Simulation summary

| Compound | Symmetry | System | Functional | Average volume per atom [Å3/atom] | experiment |
|---|---|---|---|---|---|
| MgSn5O6 | P4mm | +2.4% biaxial strain in the (001) plane | PBE+D3(BJ) | 17.7 | - |
| TaBiSr₂O₆ | R3̄ | +3% (0001) biaxial strain | DFT-PBEsol | 15.3 | - |
| ZrSnTe4 | P-3m1 | +1% biaxial strain in the (0001) plane | rVV10 | 33.0 | - |
| Mg₂GeSnO₆ | Cc | +1% (100) biaxial strain | MACE-MPA-0 (machine-learned potential) | 13.4 | - |
| zinc-blende InSb | F-43m | - | DFT (r2SCAN) | 35.2 | volume 33.98 Å³/atom (diffraction) |
| TaZrC₂ | R3̄m | ε_[0001] = +1%, uniaxial | DFT-PBEsol | 11.8 | - |
| dhcp Pd | P63/mmc | +3% biaxial strain in the (0001) plane | GFN1-xTB (tight binding) | 16.1 | unstrained Pd (Fm-3m): volume 14.71 Å³/atom (diffraction) |
| LiNaS₂ | P3m1 | - | DFT (r2SCAN) | 19.4 | - |
| TaSbO₅ | I4mm | at p = 10 GPa | DFT-PBE | 17.5 | - |
| Cu₂Mn | Pnma | ε_[100] = +4.5%, uniaxial | DFT-PBE | 12.7 | - |
| colquiriite-type LiCaVF6 | P-31c | - | LDA+U | 11.8 | - |
| Zr₃N₂O₃ | Cmc2₁ | -1.5% (001) biaxial strain | PET-OMAD-S+D3(BJ) (machine-learned potential) | 13.7 | - |
| Na₃PS₄ | P4̄2₁c | at p = 1.5 GPa | DFT-PBEsol | 19.9 | Na3PS4 (P-421c) at ambient pressure: volume 21.44 Å³/atom (300 K, diffraction) |
| Al₄O₄TeSe | Cmmm | - | DFT-PBEsol | 12.9 | - |
| TaVSe5 | Pm | - | PET-MAD-S 1.6+D3(BJ) (machine-learned potential) | 26.9 | - |
| NbMoPt6 | P-6m2 | +2% uniaxial strain along [0001] | PET-OMat-S (machine-learned potential) | 15.9 | - |
| GeC5Si2 | Cm | +1% uniaxial strain along [100] | DFT (r2SCAN) | 9.6 | - |
| face-centered cubic Ag | - | - | GFN1-xTB (tight binding) | 18.9 | volume 17.06 Å³/atom (diffraction) |
| GeSi₅N₈ | R3̄m | at p = 3 GPa | DFT-PBEsol | 8.6 | - |
| ZrSnSr₂O₆ | P4/mmm | at p = 12 GPa | DFT-PBEsol | 12.8 | - |
| HgP2 | P43212 | - | DFT-PBEsol | 22.6 | - |
| HfTi₂SrO₆ | R32 | - | DFT-PBE | 11.9 | - |
| Hg₂Cd₃S₂Te₃ | Cm | -1.5% (001) biaxial strain | PBE+D3(BJ) | 30.9 | - |
| zinc-blende WC | - | - | PET-OMAD-S (machine-learned potential) | 12.7 | WC (P-6m2): volume 10.32 Å³/atom (diffraction) |
| PbCdSSe | R3m | -2% uniaxial strain along [0001] | DFT-PBE | 24.9 | - |
| V₅CN₄ | R3̄m | at p = 3 GPa | PET-MAD-S 1.6 (machine-learned potential) | 8.6 | - |
| high cristobalite (SiO₂) | - | - | SevenNet-l3i5 (machine-learned potential) | 17.3 | volume 15.04 Å³/atom (diffraction) |
| LuB₆ | Pm3̄m | - | BLYP | 9.9 | - |
| Ti₃C₂Ge | P6₃/mmc | - | DFT-PBEsol | 12.0 | - |
| TiZr₂HfO₈ | C222 | ε_[001] = -1.6%, uniaxial | PET-OMat-S (machine-learned potential) | 13.7 | - |
| WRb₂O₄ | C2/m | +0.75% (001) biaxial strain | DFT-PBEsol | 20.3 | unstrained WRb2O4 (C2/m): volume 20.38 Å³/atom (diffraction) |
| 2H-SiC | P63mc | +1.2% biaxial strain in the (10-10) plane | PET-MAD-S 1.6 (machine-learned potential) | 10.6 | unstrained SiC (P63mc): volume 10.34 Å³/atom (diffraction) |